First-principles data

Cu₂ThBr₆ (P3̄1m) / optB88-vdW / mean atomic volume 28.0 A^3/atom
Sr3SbBr3 (Pm-3m) / PET-OMAD-S+D3(BJ) (machine-learned potential) / mean atomic volume 35.1 A^3/atom
Al₂NP (R3m) / HSEsol / mean atomic volume 14.7 A^3/atom
L12 MnPt3 (Pm-3m), +1% biaxial strain in the (111) plane / SCAN / mean atomic volume 14.6 A^3/atom; vs experiment: unstrained MnPt3 (Pm-3m): volume = 14.80 Å³/atom (diffraction)
ε-InSe (P-6m2), +0.5% uniaxial strain along [11-20] / LDA / mean atomic volume 27.9 A^3/atom
ordered Hg₀.₅Cd₀.₅Se (Pmc2₁) / PBEsol / mean atomic volume 28.5 A^3/atom
LuMgTi₄Co₆ (I4/mmm) / r2SCAN (remark: doubtful) / mean atomic volume 14.1 A^3/atom
CuZnAlSe₃ (Cm) / PET-OMat-S+D3(BJ) (machine-learned potential) / mean atomic volume 21.8 A^3/atom